When TiNdTe3 (space group Pnma, No. 62) is calculated with r²SCAN+rVV10 (remark: 4f moments left out; the magnetic order is undecided), the maximum magnetic moment on an individual atom is 0.89 μ_B, the Fermi-level spin polarization magnitude is 100 % and the E(lowest non-FM order) − E(FM) is 2 meV per magnetic atom. We ran r2SCAN on ferric orthophosphate (FePO4) (space group C222_1, No. 20) and found that its maximum magnetic moment on an individual atom is 3.76 μ_B, its saturation magnetisation μ_0M_s is 0.00 T and its E(lowest non-FM order) − E(FM) is -25 meV per magnetic atom. As measured, FePO4 (Pnma) has an ordered moment of 4.15 μB (for Fe, at 2 K, by neutron diffraction, on a powder). We ran r²SCAN+rVV10 on HfCoS3 (space group C2/m, No. 12) and found that its maximum magnetic moment on an individual atom is 2.30 μ_B, its saturation magnetisation μ_0M_s is 0.00 T and its E(lowest non-FM order) − E(FM) is -46 meV per magnetic atom. We ran r²SCAN+rVV10 on SnNiSb2S6 (space group R3, No. 146) and found that its maximum magnetic moment on an individual atom is 1.32 μ_B, its saturation magnetisation μ_0M_s is 0.00 T and its E(lowest non-FM order) − E(FM) is -36 meV per magnetic atom. We ran r2SCAN on Mn3RhH (space group P63/mmc) and found that its maximum magnetic moment on an individual atom is 3.32 μ_B, its saturation magnetisation μ_0M_s is 0.00 T, its Fermi-level spin polarization magnitude is 0.00 % and its E(lowest non-FM order) − E(FM) is -265 meV per magnetic atom. We ran r²SCAN+rVV10 on Cu4O4TeS (space group P4/mmm, No. 123) (remark: the magnetic order is undecided) and found that its maximum magnetic moment on an individual atom is 0.27 μ_B, its saturation magnetisation μ_0M_s is 0.15 T, its Fermi-level spin polarization magnitude is 70 % and its E(lowest non-FM order) − E(FM) is 1 meV per magnetic atom. We ran r2SCAN on MnGa2Al (space group P-1) and found that its maximum magnetic moment on an individual atom is 3.33 μ_B, its saturation magnetisation μ_0M_s is 0.00 T and its Fermi-level spin polarization magnitude is 0.00 %. When D03 GaFe3 is calculated with r2SCAN, the maximum magnetic moment on an individual atom is 2.71 μ_B, the saturation magnetisation μ_0M_s is 1.84 T, the Fermi-level spin polarization magnitude is 72 % and the E(lowest non-FM order) − E(FM) is 113 meV per magnetic atom. In experiments on it, the ordered moment is 1.7 μB (for Fe). When GaIr4Fe3 (space group Im-3m, No. 229) is calculated with r2SCAN, the maximum magnetic moment on an individual atom is 3.36 μ_B, the saturation magnetisation μ_0M_s is 0.00 T, the Fermi-level spin polarization magnitude is 0.00 % and the E(lowest non-FM order) − E(FM) is -134 meV per magnetic atom. We ran r2SCAN on GaCo3 (space group Fm-3m, No. 225) and found that its maximum magnetic moment on an individual atom is 2.12 μ_B, its saturation magnetisation μ_0M_s is 1.28 T, its Fermi-level spin polarization magnitude is 61 % and its E(lowest non-FM order) − E(FM) is 74 meV per magnetic atom. When Co3In2P4 (space group P21/m) is calculated with r²SCAN+rVV10 (remark: the magnetic order is undecided), the maximum magnetic moment on an individual atom is 0.59 μ_B, the saturation magnetisation μ_0M_s is 0.10 T, the Fermi-level spin polarization magnitude is 16 % and the E(lowest non-FM order) − E(FM) is 0.0 meV per magnetic atom. When Fe12BiO19 (space group Ama2, No. 40) is calculated with r²SCAN+U (remark: the magnetic order is undecided), the maximum magnetic moment on an individual atom is 3.97 μ_B, the saturation magnetisation μ_0M_s is 0.70 T, the Fermi-level spin polarization magnitude is 100 % and the E(lowest non-FM order) − E(FM) is -185 meV per magnetic atom. We ran r2SCAN on Ru3Co (space group P-3m1, No. 164) (remark: the magnetic order is undecided) and found that its maximum magnetic moment on an individual atom is 2.00 μ_B, its saturation magnetisation μ_0M_s is 0.00 T, its Fermi-level spin polarization magnitude is 0.00 % and its E(lowest non-FM order) − E(FM) is 0.0 meV per magnetic atom. When RuMn3TiP4 (space group Cmcm, No. 63) is calculated with r²SCAN+rVV10, the maximum magnetic moment on an individual atom is 2.81 μ_B, the saturation magnetisation μ_0M_s is 0.00 T, the Fermi-level spin polarization magnitude is 0.00 % and the E(lowest non-FM order) − E(FM) is -154.6 meV per magnetic atom. When Nb21CrO17 (space group P4/mmm, No. 123) is calculated with r2SCAN (remark: the magnetic order is undecided), the maximum magnetic moment on an individual atom is 0.64 μ_B, the saturation magnetisation μ_0M_s is 0.01 T, the Fermi-level spin polarization magnitude is 1 % and the E(lowest non-FM order) − E(FM) is 0.4 meV per magnetic atom. We ran r²SCAN+U on NiY2SrO5 (space group Pnma, No. 62) and found that its maximum magnetic moment on an individual atom is 1.60 μ_B, its saturation magnetisation μ_0M_s is 0.00 T and its E(lowest non-FM order) − E(FM) is -2 meV per magnetic atom. We ran r2SCAN on BaTi3Ga5 (space group P21/m) (remark: the magnetic order is undecided) and found that its maximum magnetic moment on an individual atom is 0.78 μ_B, its saturation magnetisation μ_0M_s is 0.03 T, its Fermi-level spin polarization magnitude is 5 % and its E(lowest non-FM order) − E(FM) is 0.0 meV per magnetic atom. We ran r2SCAN on Mo2TaN3 (space group C2/m, No. 12) and found that its maximum magnetic moment on an individual atom is 0.80 μ_B, its saturation magnetisation μ_0M_s is 0.00 T, its Fermi-level spin polarization magnitude is 0.00 % and its E(lowest non-FM order) − E(FM) is -61.6 meV per magnetic atom. We ran PBEsol on Tl2Pd9CoAs2 (space group Cmm2, No. 35) (remark: the magnetic order is undecided) and found that its maximum magnetic moment on an individual atom is 0.54 μ_B, its saturation magnetisation μ_0M_s is 0.02 T, its Fermi-level spin polarization magnitude is 48 % and its E(lowest non-FM order) − E(FM) is 1 meV per magnetic atom. We ran r2SCAN on Na4Sr4Ti3GeRu4O24 (space group P-43m, No. 215) and found that its maximum magnetic moment on an individual atom is 1.41 μ_B, its saturation magnetisation μ_0M_s is 0.00 T and its E(lowest non-FM order) − E(FM) is -137 meV per magnetic atom. We ran r²SCAN+rVV10 on Ni4HfAs4 (space group I4/mmm, No. 139) (remark: the magnetic order is undecided) and found that its maximum magnetic moment on an individual atom is 0.18 μ_B, its saturation magnetisation μ_0M_s is 0.00 T, its Fermi-level spin polarization magnitude is 0.00 % and its E(lowest non-FM order) − E(FM) is -1 meV per magnetic atom. When MoInF6 (space group R-3, No. 148) is calculated with r2SCAN (remark: the magnetic order is undecided), the maximum magnetic moment on an individual atom is 1.73 μ_B, the saturation magnetisation μ_0M_s is 0.30 T and the E(lowest non-FM order) − E(FM) is 0.0 meV per magnetic atom. When ZrMoO4 (space group I41md) is calculated with r2SCAN, the maximum magnetic moment on an individual atom is 1.13 μ_B, the saturation magnetisation μ_0M_s is 0.32 T, the Fermi-level spin polarization magnitude is 100 % and the E(lowest non-FM order) − E(FM) is 19 meV per magnetic atom. We ran r2SCAN on WRu4Sr8TeO24 (space group P-1, No. 2) and found that its maximum magnetic moment on an individual atom is 1.31 μ_B, its saturation magnetisation μ_0M_s is 0.00 T and its E(lowest non-FM order) − E(FM) is -58 meV per magnetic atom. We ran r²SCAN+rVV10 on Al2V2S5 (space group R-3m) and found that its maximum magnetic moment on an individual atom is 2.32 μ_B, its saturation magnetisation μ_0M_s is 0.00 T and its E(lowest non-FM order) − E(FM) is -135 meV per magnetic atom. When ZrGa2AgO6 (space group Pc, No. 7) is calculated with r2SCAN (remark: the magnetic order is undecided), the maximum magnetic moment on an individual atom is 0.15 μ_B, the saturation magnetisation μ_0M_s is 0.01 T, the Fermi-level spin polarization magnitude is 10 % and the E(lowest non-FM order) − E(FM) is 0.0 meV per magnetic atom. When FeCaAs2 (space group P2_1/m, No. 11) is calculated with r2SCAN, the maximum magnetic moment on an individual atom is 2.86 μ_B, the saturation magnetisation μ_0M_s is 0.00 T and the E(lowest non-FM order) − E(FM) is -239 meV per magnetic atom. When Mn2Ti4Y (space group I4/mmm, No. 139) is calculated with r2SCAN, the maximum magnetic moment on an individual atom is 3.47 μ_B, the saturation magnetisation μ_0M_s is 0.00 T, the Fermi-level spin polarization magnitude is 0.00 % and the E(lowest non-FM order) − E(FM) is -12 meV per magnetic atom. When CrV2O5 (space group Cc) is calculated with HSE06, the maximum magnetic moment on an individual atom is 2.41 μ_B, the saturation magnetisation μ_0M_s is 0.00 T and the E(lowest non-FM order) − E(FM) is -7 meV per magnetic atom. We ran r²SCAN+rVV10 on Fe2CH4S3 (space group Cmcm) and found that its maximum magnetic moment on an individual atom is 2.98 μ_B and its saturation magnetisation μ_0M_s is 0.00 T. When IrInO (space group P-1, No. 2) is calculated with r2SCAN (remark: the magnetic order is undecided), the maximum magnetic moment on an individual atom is 0.26 μ_B, the saturation magnetisation μ_0M_s is 0.01 T, the Fermi-level spin polarization magnitude is 4 % and the E(lowest non-FM order) − E(FM) is 0.0 meV per magnetic atom. When Cs5LuNi4O10 (space group I-4) is calculated with r2SCAN, the maximum magnetic moment on an individual atom is 1.69 μ_B, the saturation magnetisation μ_0M_s is 0.00 T and the E(lowest non-FM order) − E(FM) is -216.9 meV per magnetic atom.